Simulation summary

- trigonal Cu2ZnSnO4 in P-3m1, no. 164, ε_biax = +0.75% in the (0001) plane: AM05 density of states within about 0.2 eV of the Fermi level 0.583 states/eV per atom, largest spin moment on one atom 0.000 μB
- cubic W in Im-3m, no. 229: SCAN density of states within about 0.2 eV of the Fermi level 0.408 states/eV per atom, mean Fermi velocity 9.072 10⁵ m/s, shear modulus (Hill average) 156.0 GPa, Young's modulus (Hill average) 406.2 GPa, elastic constant C11 588.6 GPa, elastic constant C12 219.7 GPa [observed: shear modulus 162.4 GPa (polycrystal, ultrasonic interferometry with X-ray diffraction), Young's modulus 411 GPa (isotropic), C11 513 GPa (single crystal), C12 201 GPa (single crystal)]
- orthorhombic BaSrCoO3 in Imm2, no. 44, under 3 GPa pressure: DFT (PBEsol) density of states within about 0.2 eV of the Fermi level 0.709 states/eV per atom, spin polarisation near the Fermi level -78.92 %, largest spin moment on one atom 1.086 μB
- orthorhombic PdAuSn8 in C222, no. 21, ε_biax = +1.5% in the (001) plane: WC (remark: doubtful) density of states within about 0.2 eV of the Fermi level 0.433 states/eV per atom
- monoclinic AuCu3Sn4 in P2/m, no. 10: DFT (PBEsol) (remark: doubtful: the k-mesh, or the interpolation on it, may be too coarse) density of states within about 0.2 eV of the Fermi level 0.323 states/eV per atom
- NiWMo2 in Cmm2, +0.8% uniaxial strain along [100]: DFT (PBE) density of states within about 0.2 eV of the Fermi level 0.787 states/eV per atom, mean Fermi velocity 4.604 10⁵ m/s, energy relative to the unstrained cell 0.595 meV/atom, uniaxial stress, positive in tension 1.564 GPa
- heazlewoodite (Ni3S2), ε_biax = +1.2% in the (11-20) plane: DFT-LDA density of states within about 0.2 eV of the Fermi level 0.372 states/eV per atom, energy relative to the unstrained cell 2.856 meV/atom, mean in-plane stress, positive in tension 2.986 GPa
- orthorhombic AgCu2Al in Cmmm, no. 65: MS2 density of states within about 0.2 eV of the Fermi level 0.285 states/eV per atom, mean Fermi velocity 9.845 10⁵ m/s
- B27 TiSi, ε_biax = +1% in the (100) plane: DFT (PBEsol) density of states within about 0.2 eV of the Fermi level 0.302 states/eV per atom, energy relative to the unstrained cell 2.439 meV/atom, mean in-plane stress, positive in tension 2.891 GPa
- hexagonal LaRu3Si2 in P6/mmm, no. 191, +4.5% equibiaxial strain in (0001), other strain components zero: DFT (PBE) density of states within about 0.2 eV of the Fermi level 0.896 states/eV per atom, energy relative to the unstrained cell 66.31 meV/atom, mean in-plane stress, positive in tension 12.31 GPa
- VNbS4, 2D sheet, uniaxial strain ε_xx = +2%, x ∥ shortest lattice vector: DFT-LDA density of states within about 0.2 eV of the Fermi level 0.924 states/eV per atom, largest spin moment on one atom 0.001 μB
- HfTaTe4, 2D sheet: vdW-DF2 density of states within about 0.2 eV of the Fermi level 0.518 states/eV per atom
- trigonal SnSeTe in P3m1, no. 156, in the PtSeTe lattice: DFT-LDA density of states within about 0.2 eV of the Fermi level 0.367 states/eV per atom
- tetragonal Hf2Zr2NbN5 in I4/mmm, no. 139: rSCAN density of states within about 0.2 eV of the Fermi level 0.300 states/eV per atom
- hexagonal GaP in P63/mmc, no. 194: r2SCAN meta-GGA density of states within about 0.2 eV of the Fermi level 0.330 states/eV per atom
- cubic InTe in Fm-3m, no. 225, under 3 GPa pressure: PBE+D3 density of states within about 0.2 eV of the Fermi level 0.445 states/eV per atom
- MnFePdNi5 in Amm2, +1.5% biaxial strain in the (001) plane: DFT (PBE) density of states within about 0.2 eV of the Fermi level 0.718 states/eV per atom, spin polarisation near the Fermi level -46.93 %, largest spin moment on one atom 3.473 μB, energy relative to the unstrained cell 3.657 meV/atom, mean in-plane stress, positive in tension 3.191 GPa
- orthorhombic PtAl4 in Ccce, no. 68: r2SCAN meta-GGA density of states within about 0.2 eV of the Fermi level 0.332 states/eV per atom
- tetragonal PtCu in P4/mmm, no. 123, under 12 GPa pressure: DFT (PBE) density of states within about 0.2 eV of the Fermi level 0.859 states/eV per atom, mean Fermi velocity 4.116 10⁵ m/s
- tetragonal WPt in P4/mmm, no. 123, -3% [110] uniaxial strain: revPBE+SOC density of states within about 0.2 eV of the Fermi level 0.691 states/eV per atom, mean Fermi velocity 4.446 10⁵ m/s
- TiSnS2Se2, 2D sheet, +0.5% equibiaxial in-plane strain: DFT-LDA density of states within about 0.2 eV of the Fermi level 0.161 states/eV per atom, energy relative to the unstrained cell 0.394 meV/atom, mean in-plane stress, positive in tension 0.432 N/m
- monoclinic ordered NiGe0.5Si0.5 in P21/m, no. 11, under 5 GPa pressure: DFT-LDA density of states within about 0.2 eV of the Fermi level 0.275 states/eV per atom
- tetragonal La2ScFeO6 in P4/mmm, no. 123: DFT (PBE) density of states within about 0.2 eV of the Fermi level 0.443 states/eV per atom, spin polarisation near the Fermi level -78.30 %
- hexagonal Mo2WN3 in P-6m2, no. 187, in the Mo2CrN3 lattice: DFT-LDA density of states within about 0.2 eV of the Fermi level 0.479 states/eV per atom
- trigonal Ge2InGaTe5 in P3m1, no. 156, ε_biax = -1% in the (0001) plane: DFT-LDA (remark: doubtful: the k-mesh, or the interpolation on it, may be too coarse) density of states within about 0.2 eV of the Fermi level 0.374 states/eV per atom
- rhombohedral GaBAsBi in R3m, no. 160: DFT-LDA density of states within about 0.2 eV of the Fermi level 0.352 states/eV per atom
- tetragonal Ti2Ru3Al3 in P-4m2, no. 115: rev-vdW-DF2 density of states within about 0.2 eV of the Fermi level 0.497 states/eV per atom
- rhombohedral Ta2RhCoAl4 in R-3m, no. 166, under 12 GPa pressure: DFT (PBE) density of states within about 0.2 eV of the Fermi level 0.678 states/eV per atom, spin polarisation near the Fermi level 10.71 %, largest spin moment on one atom 1.061 μB
- rhombohedral Zr4MoC5 in R-3m, no. 166, +0.8% [0001] uniaxial strain: r2SCAN meta-GGA density of states within about 0.2 eV of the Fermi level 0.215 states/eV per atom, energy relative to the unstrained cell 0.952 meV/atom, uniaxial stress, positive in tension 3.260 GPa
- hexagonal Tl in P63/mmc, no. 194: WC density of states within about 0.2 eV of the Fermi level 0.409 states/eV per atom
- YPd2Sb2 in P4/nmm: DFT (PBEsol) density of states within about 0.2 eV of the Fermi level 0.495 states/eV per atom
- orthorhombic TiMoSi2 in Pmm2, no. 25: DFT (PBE) density of states within about 0.2 eV of the Fermi level 0.471 states/eV per atom, mean Fermi velocity 5.105 10⁵ m/s